rutile hafnia, neutral oxygen monovacancy, 24-atom supercell by HSE06@PBE => theoretical widest band gap in the vicinity of the Fermi level 3.319 eV, theoretical highest occupied to lowest unoccupied eigenvalue gap 2.034 eV [experiment: undoped HfO2 (phase not stated): band gap 5.65 eV (300 K)]
Ga2AlN3 (Imm2), neutral Al-on-Ga antisite, 30-atom cell by HSE06@PBE => theoretical widest band gap in the vicinity of the Fermi level 3.906 eV, theoretical highest occupied to lowest unoccupied eigenvalue gap 3.906 eV [experiment: Ga2AlN3 (alloy, P63mc): band gap 4.09 eV (film, photoluminescence peak)]
alpha-LiSiNO, lithium-site silver, substitution level 1/8 by PBE0@PBE => theoretical widest band gap in the vicinity of the Fermi level 6.025 eV, theoretical highest occupied to lowest unoccupied eigenvalue gap 6.025 eV
SnPtSe4 (Imma) by r²SCAN => theoretical widest band gap in the vicinity of the Fermi level 0.507 eV, theoretical highest occupied to lowest unoccupied eigenvalue gap 0.507 eV
ordered Ge<sub>1.5</sub>Si<sub>1.5</sub>N<sub>4</sub> (R3), neutral antisite silicon on the germanium sublattice, 28-atom supercell by HSE06@PBE => theoretical widest band gap in the vicinity of the Fermi level 4.612 eV, theoretical highest occupied to lowest unoccupied eigenvalue gap 4.612 eV
ordered In<sub>0.25</sub>Ga<sub>0.75</sub>Se<sub>0.75</sub>S<sub>0.25</sub> (P3m1) by HSE06@PBE => theoretical widest band gap in the vicinity of the Fermi level 1.470 eV, theoretical highest occupied to lowest unoccupied eigenvalue gap 1.470 eV
CdHgZnTe3 (P1) by GGA-PBE => theoretical widest band gap in the vicinity of the Fermi level 0.371 eV, theoretical highest occupied to lowest unoccupied eigenvalue gap 0.371 eV
CoCO3 (R-3c), Ni substituting for Co, 1 in 8 by GGA-PBE => theoretical widest band gap in the vicinity of the Fermi level 0.472 eV, theoretical highest occupied to lowest unoccupied eigenvalue gap 0.472 eV